When Fe$_2$CoNi (space group Pmma, #51) is calculated with optB88-vdW, the computed band gap is 0.00 eV.
We ran HSE06@PBE on the (0 1 0) face of Zn$_4$S$_2$SeTe (space group Cm, #8) (thickness t = 8.1 Å) and found that its computed band gap is 2.96 eV.
When K$_2$HgO$_2$ (space group I4/mmm, #139) is calculated with PBE, the computed band gap is 2.21 eV.
We ran PBE+D4 on the (1 1 0) face of zinc-blende aluminium antimonide (thickness t = 4.4 Å) and found that its computed band gap is 1.43 eV. Measurements on bulk AlSb (F-43m) find a band gap of 1.68 eV (27 K).
We ran HSE06 on the (0 1 0) face of In$_2$AlPSb$_2$ (space group Cm, #8) (thickness t = 8.8 Å) and found that its computed band gap is 1.63 eV.
We ran r2SCAN on the (0 1 0) face of Mg$_2$CdZn$_2$Te$_5$ (space group Imm2, #44) (thickness t = 6.7 Å) and found that its computed band gap is 2.21 eV.
We ran LDA on Li$_2$AlGaO$_4$ (space group C222$_1$, #20) and found that its computed band gap is 3.72 eV.
We ran WC on SnSi2CGe2 (space group I-4m2) and found that its computed band gap is 0.00 eV.
When the (1 0 0) face of AuIn$_2$ (space group P4/nmm, #129) (thickness t = 8.9 Å) is calculated with r2SCAN+rVV10, the computed band gap is 0.00 eV. In experiments on bulk AuIn2 (Fm-3m), the band gap is 0 eV (a metal, no gap).
When the (100) surface of γ''-NbNi3 (space group I4/mmm) (5.4 Å film) is calculated with vdW-DF-C09, the computed band gap is 0.00 eV.
We ran r2SCAN+D3(BJ) on InGaSe2 (space group P3m1) and found that its computed band gap is 0.89 eV.
When GeSiCSn (space group P3m1, #156) is calculated with HSE06, the computed band gap is 0.00 eV.